DFT results

## trigonal Mg3S2Se (P3m1, no. 156), 3 GPa
PBEsol+U results
atomic volume: 22.5 Å³ per atom

## tetragonal Ti3Si5C8 (P-4, no. 81)
PET-OMAD-S (machine-learned potential) results
atomic volume: 11.3 Å³ per atom

## tetragonal lead titanate (P4mm, no. 99)
PBEsol results
atomic volume: 12.6 Å³ per atom
expt.: volume = 12.66 Å³/atom (90 K, diffraction)

## rhombohedral LaTi2BiO6 (R32, no. 155), -0.8% (0001) biaxial strain
r2SCAN results
atomic volume: 12.2 Å³ per atom

## tetragonal Ba3TiO5 (I4/mcm, no. 140), 8 GPa
rigid-ion Morse (force field) results
atomic volume: 16.2 Å³ per atom

## cubic BaPaO3 (Pm-3m, no. 221)
PBEsol results
atomic volume: 17.5 Å³ per atom

## trigonal CaCd2P2 (P-3m1, no. 164), 6 GPa
PBEsol results
atomic volume: 20.0 Å³ per atom
expt.: CaCd2P2 (P-3m1) at ambient pressure: volume = 22.28 Å³/atom (diffraction)

## CdHgSTe (R3m)
r2SCAN results
atomic volume: 30.5 Å³ per atom

## alpha-tin (Fd-3m, no. 227), 0.5 GPa
PBE results
atomic volume: 36.0 Å³ per atom
expt.: Sn (Fd-3m) at ambient pressure: volume = 34.19 Å³/atom (diffraction)

## Sn3Ge3Si6N16 (P1), -1.5% biaxial strain in the (010) plane
PET-OMat-S+D3(BJ) (machine-learned potential) results
atomic volume: 12.1 Å³ per atom

## monoclinic Zn4S3Te (Cm, no. 8), -3% (001) biaxial strain
PBEsol results
atomic volume: 20.6 Å³ per atom

## monoclinic Ta2Nb4C3 (C2/m, no. 12), C2/m ordered phase, 39% dissimilar pairs
PBE results
atomic volume: 14.2 Å³ per atom

## orthorhombic VNbO4 (Cmmm, no. 65), +3% (001) biaxial strain
PBEsol results
atomic volume: 11.1 Å³ per atom

## orthorhombic Cu2ZnSnS4 (CZTS) (Pmn21, no. 31)
MACE-MPA-0 (machine-learned potential) results
atomic volume: 20.4 Å³ per atom
expt.: Cu2ZnSnS4 (I-4): volume = 20.02 Å³/atom (293 K, diffraction)

## 2H-tungsten diselenide, 6 GPa
PET-OMAD-S+D3(BJ) (machine-learned potential) results
atomic volume: 17.6 Å³ per atom
expt.: WSe2 (P63/mmc) at ambient pressure: volume = 20.15 Å³/atom (diffraction)

## SnGeSi2O8 (P3), at 4 GPa
PBE results
atomic volume: 17.1 Å³ per atom

## orthorhombic Pd8Ge3Si (Pmm2, no. 25), 16 GPa
r2SCAN results
atomic volume: 13.7 Å³ per atom

## tetragonal SrIn2Ag (P4/mmm, no. 123), -1.5% uniaxial deformation along [100]
PET-OMat-S (machine-learned potential) results
atomic volume: 26.4 Å³ per atom

## monoclinic Br2Cl3F3 (Cm, no. 8)
PBE+D3(BJ) results
atomic volume: 22.0 Å³ per atom

## cubic PbCaHfSnO6 (F-43m, no. 216)
PBE results
atomic volume: 13.8 Å³ per atom

## tetragonal AlIn2P2As (I-4m2, no. 119)
PBEsol results
atomic volume: 24.4 Å³ per atom

## trigonal SnSi5 (P3m1, no. 156)
GFN1-xTB (tight binding) results
atomic volume: 23.4 Å³ per atom

## bcc bismuth
r2SCAN results
atomic volume: 31.3 Å³ per atom
expt.: Bi (R-3m): volume = 35.38 Å³/atom (diffraction)

## trigonal CdHgSeTe (P3m1, no. 156), -1% (0001) biaxial strain
r2SCAN results
atomic volume: 32.0 Å³ per atom